Calculated properties

Q: What does DFT (r2SCAN) give for Ta3As2Te2 (R3m)?
A: The net moment is 0.00 μB per atom.

Task: estimate the r2SCAN+rVV10 result for NaFeBr4 (P212121).
Answer: energy to give off solid Br 0.59 eV per Br atom and mass that the first step gives off as Br 6.7 %

Task: estimate the DFT (r2SCAN) result for La2MnVO6 (P21/c, #14).
Answer: largest atomic moment 3.93 μB, magnetisation 0.57 T and lead of parallel spins over the best other order 1 meV per magnetic atom

Task: estimate the DFT (PBE) result for BaNiBN (P4/nmm, #129).
Answer: net moment 0.00 μB per atom

Task: estimate the DFT (PBE) result for TiAl8 (I4/mmm).
Answer: volume 16.4 Å³ per atom

Task: estimate the DFT (r2SCAN) result for La9Cu2S8 (R-3m, #166).
Answer: energy of formation -2.07 eV per atom

Q: What does DFT (r2SCAN) give for CaLa3V4O12 (Pm, #6)?
A: The net moment is 0.00 μB per atom.

Q: What does r2SCAN+rVV10 give for lead(IV) oxide (PbO2) (P-3m1, #164)?
A: The density is 9.25 g/cm³, the energy above competing phases is 157 meV/atom and the cohesive energy is 3.81 eV/atom.
As measured, PbO2 (P42/mnm) has a cohesive energy of 970.7 kJ/mol, or 3.354 eV per atom (298 K). As measured, PbO2 (β, P42/mnm) has a density of 9.375 g/cm³ (single crystal).

Q: What does r2SCAN+rVV10 give for SrHgO2 (P63/mmc, #194)?
A: The volume is 19.9 Å³ per atom.
Measurements on SrHgO2 (P3221) find a volume of 20.14 Å³/atom (diffraction).

Q: What does DFT (r2SCAN) give for CsFeNbSe4 (I-4, #82)?
A: The net moment is 0.00 μB per atom.

Task: estimate the r2SCAN+rVV10 result for Be(OH)2 (C2).
Answer: exfoliation energy 17.8 meV/Å²

Q: What does G0W0 from HSE06 give for magnesium cobalt hydride (Mg2CoH5) (I4mm, #107) (start: HSE06)?
A: The least direct gap by G0W0 from HSE06 is 2.87 eV and the excess of the least direct gap over the band gap by G0W0 from HSE06 is 1.39 eV.